DFT results

We ran r2SCAN on Sc4Cu2GaAl (R-3m) and found that its unit-cell parameter a is 4.675 Å and its c lattice constant is 23.06 Å.
When AgFPoRa (P4/nmm) is calculated with N12, the atomic volume is 27.0 Å3/atom.
When an Ir_{Co} center (8-fold site) in Al8Co3Cu2 (Cmmm) (substituted fraction x = 1/6) is calculated with HSE06, the substitution energy E_sub is -1.86 eV.
We ran BLYP on the (1 0 1) surface plane of Au4Lu (I4/m) (10.5 Å slab) (remark: doubtful: it includes the strain energy of another functional's geometry) and found that its surface energy per unit area is 0.93 J/m^2.
We ran r2SCAN+SOC on Bi2O10Se3 (C2/c) and found that its calculated largest eigenvalue gap in the neighborhood of the Fermi level is 3.711 eV and its calculated electronic gap between occupied and empty levels is 3.711 eV.
When Al2HfPd4Ti (P-6m2) is calculated with r2SCAN, the unit-cell parameter a is 4.236 Å, the c lattice constant is 8.390 Å, the mass per unit volume is 8.990 g/cm3, the average nearest-neighbor distance is 2.609 Å and the separation of the closest pair of atoms is 2.526 Å.
When CrF5 (C2/c) is calculated with LDA+U (remark: doubtful: the run may have ended in a false, metastable or unconverged electronic or spin state), the maximum local spin moment is 1.204 μ_B.
When the (1 1 0) surface plane of CGeSi (I41md) (3.6 Å slab) is calculated with PBEsol, the electron affinity (EA) is 4.42 eV.
We ran HISS on V9W4 (R-3m) and found that its electronic density of states near the Fermi level (within about 0.4 eV) is 0.408 states/eV per atom.
We ran HSE06 on B3ReU (P63/mmc) and found that its electronic density of states near the Fermi level (within about 0.4 eV) is 0.349 states/eV per atom.
We ran HISS on a neutral V_{O} center (3-fold site) in CeC3O6H3 (R3m) (26-atom simulation cell) and found that its cell spin magnetic moment is 2 μ_B and its maximum local spin moment is 0.951 μ_B.
When a Pd_{Pt} center (site 3 of 3) in Co3Pt5 (P4/mmm) (20% Pd doping) is calculated with r2SCAN, the unit-cell parameter a is 2.704 Å, the c lattice constant is 15.11 Å, the average of the 12 shortest interatomic distances from the doping site is 2.724 Å and the relative change in volume per atom is -0.352 %.
We ran r2SCAN on the (11-20) surface plane of GeIrTi (P-6m2) (8.5 Å slab) and found that its electronic density of states near the Fermi level (within about 0.2 eV) is 0.944 states/eV per atom.
When Al4CuRuW2 (Pmm2) is calculated with r2SCAN, the unit-cell parameter a is 2.935 Å, the unit-cell parameter b is 4.345 Å and the c lattice constant is 8.923 Å.
When the (110) surface of ZnAl (P4/mmm) (6.0 Å film) is calculated with rev-vdW-DF2 (remark: doubtful: it includes the strain energy of another functional's geometry), the surface energy per unit area is 1.01 J/m^2.
When the (11-20) surface plane of F6NiPd (R-3) (4.9 Å slab) is calculated with PBEsol, the surface energy per unit area is 0.66 J/m^2.
We ran MS-B86bl on the (1 0 1) surface plane of Hf3Mn2Pd (P4/mmm) (9.0 Å slab) and found that its net magnetic moment μ is 0.42 Bohr magnetons per atom.
We ran HSE06 on a neutral In_{Ba} center in Ag4Ba2InSn3 (P-4m2) (relative to the pure elements, supercell of 30 atoms) (remark: doubtful: it includes the strain energy of another functional's geometry) and found that its formation energy E_f is 2.84 eV.
We ran SOGGA on a neutral Ir_{Pt} center (next to 6 Ir, 2 Pt and 4 Ti) in Ir3Pt3Ti2 (Pmmm) (32-atom simulation cell) and found that its electronic density of states near the Fermi level (within about 0.4 eV) is 0.468 states/eV per atom.
When a neutral Pt_{Hf} center in HfPdPtSc (F-43m) (32-atom simulation cell) is calculated with MVS, the electronic density of states near the Fermi level (within about 0.4 eV) is 0.606 states/eV per atom.
When Al10As10GaInSb2 (Fmm2) is calculated with r2SCAN, the atomic volume is 24.3 Å3/atom.
When HfMgZn (P4/nmm) is calculated with PBEsol, the B_0 is 71 GPa.
When a Re_{Ge} center in GeS2 (P42/nmc) (substituted fraction x = 1/8) is calculated with vdW-DF-cx (remark: doubtful), the cell spin magnetic moment is 0.002 μ_B and the maximum local spin moment is 0.001 μ_B.
When a Ta_{Lu} center in β-Lu2O7Si2 (substituted fraction x = 1/6) is calculated with BLYP, the calculated largest eigenvalue gap in the neighborhood of the Fermi level is 4.053 eV and the calculated electronic gap between occupied and empty levels is 0.174 eV. Experimentally, undoped Lu2O7Si2 (C2/m) has an optical gap of 7.15 eV (10 K, exciton peak in synchrotron VUV luminescence excitation).
When K-site Rb in NiLiK2F6 (Fm-3m, cubic) (1 of 6 replaced) is calculated with HSE06, the cell spin magnetic moment is 3 μ_B and the maximum local spin moment is 0.865 μ_B.
When bcc V is calculated with PBEsol+SOC, the calculated electronic band gap is 0.00 eV. Measurements on it find a band gap of 0 eV (a metal, no gap).
We ran r2SCAN on CuHfInSe3 (P21/m) and found that its unit-cell parameter a is 8.739 Å, its unit-cell parameter b is 3.835 Å, its c lattice constant is 9.317 Å, its mass per unit volume is 6.751 g/cm3, its average nearest-neighbor distance is 2.645 Å and its lattice parameter β (conventional cell) is 110.7 degrees.
When the (0 0 1) surface plane of AgLaSe3Sr (P21/m) (9.7 Å slab) is calculated with PBEsol, the electron affinity (EA) is 3.61 eV.
When the (110) surface of IrRhNi2Al4 (P4/mmm) (6.2 Å film) is calculated with LDA (remark: doubtful), the electronic density of states near the Fermi level (within about 0.2 eV) is 0.491 states/eV per atom.
When a neutral Sn_{Se} center in a sheet of InSe3Sn (relative to the pure elements, supercell of 30 atoms) is calculated with PBEsol, the formation energy E_f is 0.57 eV.
When the (1 1 0) surface plane of F2Hg (Fm-3m) (15.7 Å slab) is calculated with HSE06, the calculated electronic band gap is 2.82 eV.
When Fe substituting for Cu (site 1 of 2) in Cu3SbS4 (Pmn21) (1 in 12) is calculated with PBEsol, the electronic density of states near the Fermi level (within about 0.4 eV) is 0.434 states/eV per atom, the degree of spin polarisation around E_F is 2.63 %, the cell spin magnetic moment is 1.329 μ_B and the maximum local spin moment is 1.339 μ_B.